PW91 predicts that KCrSe₂ (space group R3̄m) has a largest single-site spin moment (m_max) of 3.108 μB.
Experiment gives Ge2Bi2Te5 (P-3m1) a formation enthalpy of -210 kJ/mol (powder, 298 K, EMF of concentration cells). LDA predicts that Ge₂Bi₂Te₅ (space group Cm) has a ΔE_f of -0.1 eV atom⁻¹.
LDA gives ScGaO₃ (space group P6₃/mmc) an effective mass of electrons of 0.39 m_0.
PBEsol predicts that NiSnSb₂ (space group R3m) has a volume per atom of 28 Å3/atom.
When Li2SrSnS4 (I-42m) at ambient pressure is measured, the volume is 21.94 Å³/atom (296 K, diffraction). PBEsol predicts that Li2SrSnS4 (space group I-42m) (at 3 GPa) has a volume per atom of 20 Å3/atom.
When unstrained RuAl (Pm-3m) is measured, the volume is 13.39 Å³/atom (diffraction). PBEsol predicts that B2 RuAl (-1.5% strain applied along the [001] axis) has a volume per atom of 13 Å3/atom.
r2SCAN gives Sc₂Nb₂AuAg (space group P1) (Cm-ordered) a density of states within about 0.4 eV of the Fermi energy of 0.721 states/eV per atom.
r2SCAN predicts that CuAu-ordered AlGaAs₂ (space group P4̄m2) has a calculated minimum direct band gap of 1.538 eV.
PBE predicts that CePbAl₂O₆ (space group R32) ((0001) biaxial strain, ε = -1.2%) has a cell parameter a of 5.338 Å, a unit-cell parameter c of 13.24 Å, a mass per unit volume of 7.582 g/cm3, a mean nearest-neighbour distance of 2.004 Å, a shortest bond length from Ce to its first coordination sphere of 2.277 Å and a maximum first-shell bond length around cerium of 2.277 Å.
Measurements on TiC (Fm-3m) find a volume of 10.13 Å³/atom (diffraction). revTPSS gives TiC (space group P6₃/mmc) a volume per atom of 12 Å3/atom.
PBE+D3(BJ) predicts that Pb2SiGeN4 (space group P3m1) (+1% biaxial strain in the (0001) plane) has a volume per atom of 16 Å3/atom.
Measurements on La2O3 (C-form, Ia-3) find an optical gap of 5.6 eV (film, onset of strong absorption, UV absorption edge). r2SCAN+D3(BJ) predicts that hexagonal La2O3 (space group P-3m1) has a calculated minimum direct band gap of 4.361 eV.
MACE-MPA-0+D3(BJ) (machine-learned potential) gives tetragonal BaTiO₃ ((110) biaxial strain, ε = -2%) an energy relative to the unstrained structure of 9.726 meV per atom and a mean biaxial stress (tension positive) of -6.235 GPa.
r2SCAN gives ZrWMo₂Si₄ (space group Pmm2) a calculated energy gap of 0.0 eV.
PET-OMat-S (machine-learned potential) gives BePbS₂ (space group P4/mmm) a lowest zone-centre optic mode frequency (negative when imaginary) of -364.8 cm-1.
PBEsol predicts that CaCdF4 (space group Cmmm) has an effective mass of electrons of 0.56 m_0.
In experiments on unstrained LiNbO3 (R3c), the smallest direct gap is 4.0 eV (single crystal, 298 K, direct transition). HSE06@PBE predicts that paraelectric LiNbO₃ (space group R3̄c) ((0001) biaxial strain, ε = +3%) has a calculated minimum direct band gap of 4.464 eV.
Experiment gives unstrained YCo3 (R-3m) a volume of 14.79 Å³/atom (diffraction). PET-OMat-S (machine-learned potential) gives YCo3 (space group R-3m) (-2.4% biaxial strain in the (0001) plane) a volume per atom of 14 Å3/atom.
PBEsol gives hcp Co (space group P63/mmc) (-1% biaxial strain in the (0001) plane) (remark: doubtful) an average v_F of 3.484 10⁵ m/s and an energy relative to the unstrained structure of 3.613 meV per atom.
PBE0@PBE gives In2AlAs2Sb (space group Imm2) a calculated energy gap of 1.3 eV.
PBE predicts that MgZn₇S₈ (space group P3m1) ((0001) in-plane biaxial strain of +3%, no out-of-plane cell relaxation) has a mean nearest-neighbour distance of 2.401 Å, a shortest bond length from S to its first coordination sphere of 2.386 Å and a maximum first-shell bond length around sulfur of 2.490 Å.
Measurements on unstrained CaTiSiO5 (C2/c) find a volume of 11.49 Å³/atom (diffraction). rigid-ion Morse (force field) gives CaTiSiO₅ (space group C2/c) ((100) biaxial strain, ε = +3%) a volume per atom of 12 Å3/atom.
In experiments on GdAg (Pm-3m), the volume is 24.51 Å³/atom (diffraction). PBEsol predicts that B2 GdAg has a volume per atom of 24 Å3/atom.
PBE gives Li3FeF6 (space group R-3) a mass per unit volume of 2.906 g/cm3, a mean nearest-neighbour distance of 1.941 Å, a cell parameter a of 8.603 Å, a unit-cell parameter c of 10.20 Å and a mean distance between the iron site and the 6 closest atoms of 1.955 Å.
LDA gives MnCoPtNi (space group Pmmm) ((001) biaxial strain, ε = -1.5%) a total magnetic moment per atom of 1.0 Bohr magnetons per atom.
PBE0 predicts that SnSi₃C₄ (space group P3m1) ((0001) in-plane biaxial strain of +3%, no out-of-plane cell relaxation) has a calculated energy gap of 2.9 eV.
PBEsol gives CuSnO₃ (space group R32) (pressure: 5 GPa) a cell parameter a of 5.186 Å, a unit-cell parameter c of 14.09 Å, a mass per unit volume of 6.988 g/cm3, a mean nearest-neighbour distance of 2.011 Å and a mean distance between the copper site and the 6 closest atoms of 2.090 Å.
PBEsol predicts that Cs2Te (space group Fm-3m) has a volume per atom of 57 Å3/atom.
PBE gives LuNbO₄ (space group P4̄m2) (remark: doubtful) an effective mass of electrons of 0.60 m_0.
PBEsol predicts that Tl₃BiF₆ (space group Fm3̄m) has a calculated minimum direct band gap of 2.651 eV.
GW (G₀W₀@PBEsol) gives Sc2BiAlO6 (space group P-6m2) (at 16 GPa) a calculated minimum direct band gap of 3.045 eV.
PBE+D3(BJ) predicts that KLiHI (space group P4mm) has a volume per atom of 26 Å3/atom.